Formula	Symmetry	Case	Theory	Remark	Theoretical direct band gap [eV]	lab value
InGaAlN3	P3m1, #156	-	r2SCAN meta-GGA	-	1.122	-
LuNbO4	P21, #4	-	DFT (PBE)	-	2.919	-
3C-SiC	F-43m, #216	-	DFT (PBEsol)	-	4.459	smallest direct gap = 6.0 eV (3C, 298 K)
TiSnS4	P-3m1, #164	-	LAK	-	0.928	-
Ge2As2Te5	P-3m1	at 0.5 GPa	DFT-LDA	-	0.202	-
AlN	-	-	HSE06 hybrid DFT	-	5.438	band gap = 6.2 eV (adamantine, 300 K)
Mg2Zn3O5	I-4m2	-0.75% uniaxial strain along [001]	DFT (PBEsol)	-	1.349	Zn0.6Mg0.4O (alloy, wurtzite, P63mc): optical gap = 4.35 eV (film, 298 K, approximate, excitonic absorption edge, barrier layers, optical transmittance)
CsCl-type CsBr	-	with the lattice vectors of CsCl	DFT (PBEsol)	-	4.513	unstrained CsBr (Pm-3m): band gap = 7.3 eV
α-SnCN2H5I3	Amm2, #38	-	DFT-LDA	-	0.291	-
high tridymite (SiO2)	-	-	DFT (PBEsol)	-	5.478	SiO2 (P42/mnm): optical gap = 8.75 eV (single crystal, 290 K, optical absorption threshold)
thortveitite-type In2Ge2O7	C2/m, #12	-1.2% axial strain in the [001] direction	PBE+D3	-	2.002	unstrained In2Ge2O7 (C2/m): band gap = 4.43 eV
In2GaAl3P6	P3m1, #156	with the lattice vectors of In2GaAl3As6	DFT-LDA	-	0.480	-
wurtzite GaSb	P63mc, #186	-	HSE06 hybrid DFT	-	0.768	GaSb (P63mc): band gap = 0.84 eV (nanostructure, monochromated valence EELS onset)
CuAu-ordered Ga2AsSb	P-4m2, #115	-	mBJ	-	0.724	GaAs0.5Sb0.5 (alloy, F-43m): band gap = 0.81 eV
ZnSiN2	P3m1, #156	under biaxial strain of +3% in the (11-20) plane	HSE06@PBE	-	1.659	-
monoclinic InSe	-	-	GW (G₀W₀@PBE)	-	1.525	InSe (rhombohedral, R3m): smallest direct gap = 1.35 eV
Ag6Cr2O8BrCl	P4mm, #99	-	DFT-LDA	-	1.082	-
YInO3	R32, #155	with the lattice vectors of YScO3	r2SCAN+rVV10	-	3.573	-
Sr2PdO3	Immm, #71	+2% uniaxial deformation along [001], cell otherwise fixed	DFT (PBEsol)	doubtful: the gap is so narrow that the bands may be crossed or inverted	0.561	-
Na2Pb6BiSbO12	R-3, #148	-	HSE06 hybrid DFT	-	2.113	-
Ge5SiN8	Pm, #6	under biaxial strain of -1% in the (100) plane	r2SCAN meta-GGA	-	3.085	-
Be3ZnO4	Pm	-	GW (G₀W₀@PBE)	-	6.126	-
NaAuC2N2	R-3, #148	+1% equibiaxial strain in (0001), other strain components zero	HSE06@PBE	-	2.186	-
Cs2CdSeSO6	R3m	at 1.5 GPa	LAK	-	4.117	-